First-principles data

## Ba₃Sc₂BiO₉ (#164), Sr_Ba (site 2 of 2), 1 in every 6 substituted
r2SCAN results
substitution energy: 0.3 eV

## PdZrAs₂ (#129), (100) slab, t_film = 3.9 Å
r2SCAN+D3(BJ) results
remark: doubtful
density of states within about 0.2 eV of the Fermi level: 0.344 states/eV per atom

## ZrNbN (#129), (100) slab, t_film = 4.9 Å
SevenNet-0 (machine-learned potential) results
surface energy: 1.9 J/m²

## Ag₂Te₃ (#71), (001) slab, t_film = 9.9 Å
r2SCAN results
remark: doubtful
density of states within about 0.2 eV of the Fermi level: 0.213 states/eV per atom

## ZrS, (100) film, about 9 Å thick
PBEsol results
lattice constant a: 3.576 Å
lattice constant b: 5.408 Å
mean distance to the nearest neighbour: 2.522 Å
height between the outermost atoms: 7.560 Å

## lutetium pyrosilicate (#12), Sc_Lu, x_Sc = 16.7%
HSE06 results
lattice constant a: 6.720 Å
lattice constant b: 8.804 Å
lattice constant c: 4.720 Å
mean distance from the doped site to its 6 nearest neighbours: 2.128 Å
change in volume per atom: -1.667 %

## InSbTe2 (R-3m), Bi substituting for Te, 25% Bi
HSE06 results
calculated gap between filled and empty levels: 0.000 eV

## Cs₂InBiI₆ (#148), (101̄0) slab, t_film = 10.2 Å
BEEF-vdW results
remark: doubtful: it includes the strain energy of another functional's geometry
surface energy: 0.2 J/m²

## ordered Ge₁.₅Si₃.₅C (#156), V_Ge⁰ (next to 4 Si), 48-atom supercell, referenced to the pure elements
r2SCAN results
defect formation energy: 1.8 eV

## TaNbRu₃ (#63)
LDA results
remark: doubtful: it includes the strain energy of another functional's geometry
energy of formation: -0.1 eV per atom

## ordered Ge₀.₈Si₀.₂ (#12), (100) slab, H-passivated thin film, t = 11.5 Å
vdW-DF results
calculated band gap: 1.1 eV
lab value: bulk Ge0.8Si0.2 (diamond, random alloy, Fd-3m): band gap = 0.85 eV (300 K)

## NbMo₁₁Al₄ (#38), V_Mo⁰ (site 5 of 6), 32-atom supercell, referenced to the pure elements
PBEsol results
defect formation energy: 3.9 eV

## Rh₄Ni₃Ge (#139)
r2SCAN results
remark: doubtful
lowest optical phonon at the zone centre (negative if imaginary): 108.6 cm⁻¹

## FrCdP (#129), (100) slab, t_film = 15.7 Å
HSE06 results
ionization potential: 3.2 eV

## Pb7S5Se2 (P-1), neutral Pb interstitial, 28-atom cell, from the pure elements
r2SCAN results
defect formation energy: 2.6 eV

## YBiO4 (C2/c), (010) surface, 16.6 Å film
vdW-DF-C09 results
remark: doubtful: it includes the strain energy of another functional's geometry
surface energy: 1.7 J/m²